Calculated properties

Within r²SCAN+rVV10, a neutral silver vacancy defect (VAg) in ordered AgGa₀.₅Al₀.₅Te₂ in I4̄ (μ_Ag at the Ag-rich limit) is found to have a defect formation energy of 0.45 eV.
The (011) surface of SrCaMgP2 in Cmc21 was studied in r2SCAN (remark: may be polar), where its surface energy equals 0.84 J/m2.
Within r2SCAN, the (010) surface of BaCu2SnS4 in I222 is found to have a surface energy of 0.27 J/m2.
Within PBEsol, magnesium zirconium nitride (MgZr₂N) in R3̄m is found to have a density of 5.20 g/cm³, an energy above competing phases of 62 meV/atom and a states at Fermi level of 0.89 per eV per atom.
Within HSE06+D3, Ag₂ZnGeTe₃S in Cm is found to have a net moment of 0.00 μB/atom.
Within r2SCAN, bismuth osmium oxide (Bi₆OsO₁₂) in R3̄ is found to have a largest atomic moment of 0.84 μB, a magnetisation of 0.00 T, a size of the spin polarisation at Fermi level of 0.00 % and a lead of parallel spins over the best other order of -16 meV per magnetic atom.
Within the RPA on the rivals' mixture (on r²SCAN's orbitals), ordered HgTe₀.₂₅Se₀.₇₅ in I4̄2m is found to have an energy above the rivals' mixture by the RPA of 34 meV per atom.
Experiment gives TaC (phase not stated) a mean surface energy of 1.29 J/m² (1373 K). Within r2SCAN, the (100) surface of rock-salt TaC in Fm-3m is found to have a surface energy of 1.68 J/m2.
Within r2SCAN, the (10-10) surface of Mo2Co3Si in P63/mmc is found to have a surface energy of 2.88 J/m2.
the Cu₂CdGeTe₄(001) surface in I4̄2m was studied in r2SCAN, where its surface energy equals 0.32 J/m2.
Within r2SCAN, ThSb in Fm-3m is found to have a density of 9.07 g/cm³, an energy above competing phases of -66 meV/atom, a cohesive energy of 5.32 eV/atom and a states at Fermi level of 0.74 per eV per atom.
the Ru-Pt compound RuPt₂ in Immm was studied in r2SCAN, where its energy of formation equals 0.02 eV/atom.
Zirconium-site gold (AuZr) in ferroelectric orthorhombic zirconium dioxide was studied in r²SCAN, against HSE06's band edges, where its defect's donor level, below the conduction-band bottom equals 4.09 eV, its defect's acceptor level, above the valence-band top equals 1.59 eV and its defect's deepest level, from the nearer band edge equals 2.51 eV.
When NaSnP (P63mc) is measured, the optical gap is 0.95 eV (from a Tauc plot for an indirect gap, at an unstated temperature, by diffuse reflectance). Within HSE06, sodium tin phosphide (NaSnP) in P6₃mc is found to have a calculated band gap of 1.07 eV.
Within r2SCAN, a neutral O vacancy in Sr2RhHfO6 in P21/c (O-rich) is found to have a defect formation energy of 3.40 eV.
A dilute Cu impurity in tantalum vanadium boride (TaVB₃) in Cmcm was studied in r2SCAN, where its heat of solution of Cu equals 1.30 eV, its heat of solution of Cu at saturation equals 1.30 eV, its change of volume by one atom of Cu equals 0.3 Å³ and its excess of the heat at saturation over that from the element equals 0.00 eV.